Calculated properties

Measurements on LaNbO4 (C2/c) find a highest zone-centre phonon of 803 cm⁻¹ (at room temperature, by Raman spectroscopy, on a polycrystal). DFT (PBEsol) gives fergusonite lanthanum orthoniobate (remark: without LO-TO splitting) a top optical phonon of 783 cm-1.
hybrid DFT (HSE06) gives ZrTi3Zn4 in P4mm a computed band gap of 0.00 eV.
DFT (r2SCAN) gives LaAg2SnGe in I4mm an energy of formation of -0.48 eV/atom.
DFT (r2SCAN) gives MgRh5 in No. 155 (under 3 GPa) a change in volume of -1.296 %.
SCAN+rVV10 predicts that K3InNb2O8 in No. 164 has a volume of 16.2 Å³/atom.
WC gives gamma-titanium monoaluminide a density of states within about 0.2 eV of the Fermi level of 0.912 states/eV per atom and a mean Fermi velocity of 3.642 10⁵ m/s.
Measurements on GeO2 (P42/mnm) find a volume of 9.26 Å³/atom (diffraction). DFT (PBEsol) predicts that germanium(IV) oxide in No. 12 has a volume of 9.9 Å³/atom.
DFT (r2SCAN) predicts that Rh3Ir in Pm-3m (+3% uniaxial strain along [001], other dimensions held) (remark: without LO-TO splitting) has a top optical phonon of 212 cm-1.
HSEsol gives SrCd2N2 in P-3m1 a volume of 15.9 Å³/atom.
BEEF-vdW gives PdAgO2 in No. 47 (under biaxial strain of -2% in the (001) plane) a volume of 14.2 Å³/atom.
DFT (PBEsol) predicts that In7PAs6 in R3m (+1% uniaxial strain along [11-20]) has an energy relative to the unstrained cell of 0.619 meV/atom and a uniaxial stress, positive in tension of 0.720 GPa.
PET-OMAD-S (machine-learned potential) predicts that Ti2Rh2BiAs in P-4m2 has a shear modulus (Hill average) of 54.58 GPa, a Young's modulus (Hill average) of 145.9 GPa, an elastic constant C11 of 231.5 GPa, an elastic constant C12 of 101.0 GPa, an elastic constant C13 of 115.5 GPa and an elastic constant C33 of 215.9 GPa.